DFT results

Within SevenNet-0 (machine-learned potential), LaCo2Pt3 [Cmmm] is found to have a volume per atom of 17.5 A^3/atom.

Within EAM (force field), Fe4Co5Al3 [Imm2] is found to have a volume per atom of 12.2 A^3/atom.

Ba2UMnS4O2 [I4/mmm] was studied in PET-OMat-S (machine-learned potential), where its volume per atom equals 22.9 A^3/atom.

ordered LaCuAs0.75P0.25 [Imm2] was studied in PET-OMat-S (machine-learned potential), where its volume per atom equals 21.2 A^3/atom.

TaMoRh8 [Cmmm] was studied in HSE06, where its volume per atom equals 14.1 A^3/atom.

WMo2O6 [P4_2/mnm] was studied in r2SCAN, where its volume per atom equals 11.0 A^3/atom.

Within r2SCAN, ordered Sn0.2Ge0.8Se0.6Te0.4 [I4mm] is found to have a volume per atom of 25.8 A^3/atom.

Within r2SCAN, Hg2SSe [I-42d] is found to have a volume per atom of 27.7 A^3/atom.

Within LDA, Te [C2] is found to have a volume per atom of 32.1 A^3/atom. In the lab, Te (P3121) shows a volume of 33.94 Å³/atom (diffraction).

Within PET-MAD-S 1.6 (machine-learned potential), RuCu2Al6 [P-3m1] is found to have a volume per atom of 16.2 A^3/atom.

ordered MgS0.5Te0.5 [I-42d] was studied in PET-OMat-S (machine-learned potential), where its volume per atom equals 28.2 A^3/atom.

Within SevenNet-0 (machine-learned potential), Cu3Au-type CrPt3 is found to have a volume per atom of 15.1 A^3/atom. As measured, it has a volume of 14.52 Å³/atom (diffraction).

ScCu2Al3 [P6/mmm] was studied in PBEsol, where its volume per atom equals 15.5 A^3/atom.

MgAgCl3 [R-3] was studied in PET-MAD-S 1.6 (machine-learned potential), where its volume per atom equals 22.3 A^3/atom.

Within sX-LDA, BeZnS2 [Pmn2_1] is found to have a volume per atom of 16.6 A^3/atom.

CaLa2Cu3 [P4/mmm] was studied in PBEsol, where its volume per atom equals 22.8 A^3/atom.